With r2SCAN+SOC, we obtain for intermetallic SrGa6 (P4/mmm) an average volume per atom of 20.8 A^3/atom.
With r2SCAN, we obtain for Al3InS6 (Cm) a minimum optical phonon frequency ω_min at the Γ point (imaginary modes negative) of 59.72 cm⁻¹, an ε∞ (isotropic average) of 4.115 and a mean long-wavelength refractive index of 2.029.
With HSE06, we obtain for Ni4SnSiO8 (F-43m) an average volume per atom of 10.2 A^3/atom.
In experiments on unstrained In (I4/mmm), the band gap is 0 eV (a metal, no gap). Calculations on bct In (+2% [001] uniaxial strain, lateral dimensions fixed) with HSE06 yield a calculated Eg of 0.00 eV.